Relaxed structures from a DFT study of P on In's site in InSb (F-43m)

They can include metastable forms and reference structures, such as a clean host or a free molecule. Learned potentials proposed many of the starting structures, and made any amorphous part.

A periodic cell (In26PSb27, charge -1, net moment 1 μB), relaxed in r2SCAN+rVV10 with forces of up to 0.12 eV/Å left:
54
Lattice="9.7811 0 -9.7811 0 9.7811 -9.7811 9.7811 9.7811 0" pbc="T T T"
In 12.914 12.943 -19.451
In 16.25 16.273 -19.519
Sb 11.098 11.168 -18.242
Sb 14.623 14.606 -17.931
Sb 17.876 17.947 -17.935
In 12.915 9.957 -16.432
In 9.897 12.951 -16.424
In 9.784 6.558 -16.292
In 6.527 9.81 -16.253
In 16.292 13.051 -16.262
In 13.061 16.28 -16.282
Sb 11.43 8.215 -14.703
Sb 14.66 11.377 -14.681
Sb 8.175 11.475 -14.686
Sb 11.411 14.616 -14.714
Sb 17.969 14.641 -14.625
Sb 14.707 17.908 -14.646
In 9.778 9.811 -13.061
In 13.079 13.053 -13.053
In 9.828 16.285 -13.081
In 6.565 6.511 -13.004
In 13.05 6.596 -13.043
In 3.316 9.8 -13.034
In 16.377 9.901 -12.963
Sb 11.419 17.953 -11.45
Sb 11.47 4.922 -11.383
Sb 8.166 8.183 -11.397
Sb 14.709 8.188 -11.403
Sb 11.418 11.432 -11.417
Sb 4.878 11.472 -11.388
Sb 14.724 14.64 -11.381
Sb 8.156 14.714 -11.406
Sb 18.109 11.338 -11.223
In 9.777 6.518 -9.778
In 3.283 6.554 -9.782
In 6.503 9.811 -9.784
In 13.03 9.777 -9.787
In 9.772 13.058 -9.789
In 6.558 3.247 -9.681
Sb 11.406 14.699 -8.162
Sb 8.174 4.922 -8.084
Sb 11.422 8.136 -8.138
Sb 4.863 8.214 -8.131
Sb 8.147 11.43 -8.141
Sb 14.646 11.399 -8.12
In 3.261 3.306 -6.515
In 6.518 6.598 -6.503
In 9.779 9.78 -6.527
Sb 4.892 4.935 -4.885
Sb 11.445 11.397 -4.905
Sb 8.162 8.191 -4.847
In 6.528 3.298 -3.253
In 0.096 3.242 -3.216
P 9.03 8.913 -0.742

A periodic cell (In26PSb27, charge -1, net moment 1 μB), relaxed in r2SCAN+rVV10 with forces of up to 0.27 eV/Å left:
54
Lattice="9.7811 0 -9.7811 0 9.7811 -9.7811 9.7811 9.7811 0" pbc="T T T"
In 12.961 12.949 -19.464
In 16.299 16.34 -19.474
Sb 11.131 11.154 -18.229
Sb 14.648 14.64 -17.937
Sb 17.834 17.987 -17.809
In 12.933 9.848 -16.411
In 9.883 12.944 -16.393
In 9.718 6.554 -16.252
In 16.274 13.048 -16.279
In 13.049 16.282 -16.292
Sb 11.404 8.181 -14.67
Sb 14.659 11.355 -14.683
Sb 8.159 11.49 -14.658
Sb 11.404 14.638 -14.695
Sb 14.693 17.895 -14.652
Sb 17.939 14.611 -14.619
In 3.362 9.828 -13.08
In 13.064 13.049 -13.069
In 9.827 3.238 -12.955
In 6.548 6.507 -13.013
In 13.039 6.57 -13.026
In 9.773 9.826 -13.039
In 16.336 9.783 -13.006
In 9.881 16.348 -13.033
Sb 11.547 17.991 -11.488
Sb 11.462 4.895 -11.367
Sb 8.162 8.166 -11.397
Sb 14.681 8.162 -11.375
Sb 11.415 11.447 -11.406
Sb 4.913 11.49 -11.403
Sb 14.722 14.612 -11.404
Sb 8.189 14.784 -11.375
Sb 18.022 11.306 -11.305
In 9.795 6.53 -9.765
In 3.317 6.55 -9.835
In 6.524 9.828 -9.784
In 13.046 9.824 -9.763
In 9.789 13.099 -9.771
In 6.595 3.244 -9.73
Sb 11.398 14.772 -8.16
Sb 8.193 4.895 -8.097
Sb 4.898 8.181 -8.15
Sb 11.426 8.165 -8.131
Sb 8.157 11.447 -8.143
Sb 14.665 11.452 -8.11
In 3.243 3.359 -6.532
In 6.542 6.569 -6.514
In 9.799 9.827 -6.507
In 6.475 0.052 -6.425
Sb 4.904 4.941 -4.876
Sb 8.192 8.162 -4.872
Sb 11.454 11.447 -4.885
In 6.569 3.36 -3.216
P 9.512 9.301 -0.253

A periodic cell (In26PSb27, charge -3, net moment 1 μB), relaxed in r2SCAN+rVV10 with forces of up to 0.20 eV/Å left:
54
Lattice="9.7811 0 -9.7811 0 9.7811 -9.7811 9.7811 9.7811 0" pbc="T T T"
In 16.244 16.242 -19.462
Sb 11.09 11.119 -18.251
Sb 14.568 14.548 -17.931
Sb 17.888 17.957 -17.917
In 12.984 10.008 -16.366
In 9.759 6.575 -16.276
In 13.036 16.276 -16.31
In 16.278 13.062 -16.225
Sb 11.415 14.563 -14.764
Sb 11.449 8.223 -14.695
Sb 8.124 11.459 -14.73
Sb 14.645 17.989 -14.717
Sb 17.951 14.693 -14.623
Sb 14.796 11.324 -14.546
In 6.496 6.576 -13.07
In 9.76 9.827 -13.085
In 13.119 13.063 -13.066
In 9.9 16.262 -13.075
In 13.072 6.619 -13.005
In 19.397 12.959 -12.84
In 16.606 9.902 -12.732
Sb 11.413 4.929 -11.442
Sb 8.148 8.191 -11.418
Sb 14.737 8.197 -11.352
Sb 11.417 11.445 -11.437
Sb 4.845 11.454 -11.438
Sb 8.155 14.732 -11.41
Sb 14.715 14.702 -11.396
Sb 11.425 17.987 -11.415
Sb 18.477 11.024 -10.854
P 9.042 18.077 -10.505
In 16.5 12.969 -9.957
In 9.78 6.529 -9.78
In 3.281 6.573 -9.797
In 6.481 9.82 -9.797
In 13.054 9.823 -9.767
In 9.754 13.055 -9.801
In 12.857 3.152 -9.747
Sb 14.648 11.588 -8.232
Sb 11.362 14.757 -8.194
Sb 8.12 4.929 -8.148
Sb 4.874 8.216 -8.107
Sb 11.41 8.181 -8.149
Sb 8.127 11.439 -8.138
In 9.824 3.166 -6.702
In 16.198 9.875 -6.593
In 3.238 3.391 -6.539
In 6.568 6.62 -6.482
In 9.799 9.823 -6.496
Sb 4.907 4.965 -4.876
Sb 11.347 11.577 -4.901
Sb 8.215 8.197 -4.812
In 12.989 9.854 -3.358
In 6.542 3.301 -3.242

A periodic cell (In26PSb27, charge -1, net moment 1 μB), relaxed in HSE06:
54
Lattice="9.7811 0 -9.7811 0 9.7811 -9.7811 9.7811 9.7811 0" pbc="T T T"
In 16.257 16.281 -19.522
In 12.922 12.937 -19.45
Sb 11.098 11.17 -18.244
Sb 14.625 14.614 -17.932
Sb 17.887 17.962 -17.947
In 12.915 9.95 -16.432
In 9.898 12.944 -16.417
In 9.781 6.558 -16.295
In 6.526 9.813 -16.253
In 16.295 13.055 -16.268
In 13.061 16.283 -16.283
Sb 11.43 8.211 -14.701
Sb 14.655 11.39 -14.688
Sb 8.175 11.474 -14.678
Sb 11.411 14.623 -14.711
Sb 17.971 14.642 -14.628
Sb 14.707 17.908 -14.644
In 9.779 9.806 -13.057
In 9.827 16.292 -13.073
In 6.564 6.505 -13.005
In 13.045 6.586 -13.04
In 3.316 9.803 -13.035
In 16.355 9.877 -12.985
In 13.075 13.056 -13.049
Sb 11.467 4.914 -11.377
Sb 8.167 8.179 -11.396
Sb 14.702 8.186 -11.401
Sb 11.418 11.432 -11.414
Sb 4.886 11.471 -11.388
Sb 14.721 14.643 -11.379
Sb 8.16 14.72 -11.402
Sb 11.407 17.967 -11.439
Sb 18.085 11.314 -11.246
In 9.78 6.517 -9.777
In 3.279 6.554 -9.784
In 6.508 9.806 -9.782
In 13.034 9.781 -9.782
In 9.775 13.058 -9.786
In 6.569 3.24 -9.69
Sb 11.407 14.702 -8.159
Sb 8.181 4.915 -8.089
Sb 11.423 8.143 -8.138
Sb 4.865 8.21 -8.13
Sb 8.151 11.431 -8.142
Sb 14.651 11.409 -8.121
In 3.26 3.305 -6.516
In 6.523 6.589 -6.507
In 9.783 9.783 -6.523
Sb 4.892 4.936 -4.886
Sb 8.164 8.188 -4.853
Sb 11.443 11.405 -4.902
In 0.087 3.234 -3.205
In 6.531 3.303 -3.25
P 9.035 8.926 -0.737

A periodic cell (In26PSb27, charge -1, net moment 1 μB), relaxed in DD-RSH-CAM:
54
Lattice="9.7811 0 -9.7811 0 9.7811 -9.7811 9.7811 9.7811 0" pbc="T T T"
In 16.26 16.286 -19.518
In 12.908 12.925 -19.439
Sb 11.063 11.135 -18.278
Sb 14.623 14.611 -17.936
Sb 17.896 17.972 -17.947
In 12.902 9.962 -16.445
In 9.909 12.932 -16.431
In 9.781 6.56 -16.294
In 6.528 9.816 -16.251
In 16.294 13.055 -16.266
In 13.062 16.281 -16.282
Sb 11.434 8.216 -14.706
Sb 14.653 11.382 -14.689
Sb 8.18 11.48 -14.682
Sb 11.406 14.621 -14.713
Sb 17.974 14.641 -14.627
Sb 14.708 17.909 -14.643
In 9.779 9.806 -13.06
In 13.077 13.056 -13.051
In 9.831 16.298 -13.069
In 6.565 6.504 -13.004
In 13.045 6.588 -13.04
In 3.317 9.806 -13.033
In 16.363 9.888 -12.976
Sb 11.471 4.912 -11.374
Sb 8.168 8.181 -11.396
Sb 14.707 8.188 -11.403
Sb 11.419 11.433 -11.415
Sb 4.883 11.477 -11.383
Sb 14.723 14.642 -11.376
Sb 8.16 14.723 -11.402
Sb 11.408 17.978 -11.429
Sb 18.103 11.314 -11.227
In 9.779 6.514 -9.777
In 3.279 6.556 -9.783
In 6.505 9.806 -9.781
In 13.033 9.779 -9.784
In 9.775 13.058 -9.787
In 6.573 3.237 -9.691
Sb 11.406 14.703 -8.16
Sb 8.183 4.912 -8.084
Sb 11.423 8.14 -8.138
Sb 4.861 8.214 -8.126
Sb 8.149 11.431 -8.141
Sb 14.65 11.408 -8.123
In 3.259 3.306 -6.516
In 6.523 6.591 -6.507
In 9.781 9.781 -6.524
Sb 4.892 4.936 -4.886
Sb 11.442 11.404 -4.902
Sb 8.162 8.191 -4.848
In 0.086 3.232 -3.2
In 6.531 3.303 -3.249
P 9.033 8.92 -0.739
